formula, space group, case, functional, result, expt.
Sn₂SeTe, -, "two-dimensional (2D) nanosheet, biaxial in-plane strain ε = +2%", HSE06, electron affinity 3.32 eV, -
S, P42/mnm, -, SCAN+rVV10, volume 22.9 Å³ per atom, "S (Fddd): volume = 25.76 Å³/atom (298 K, diffraction)"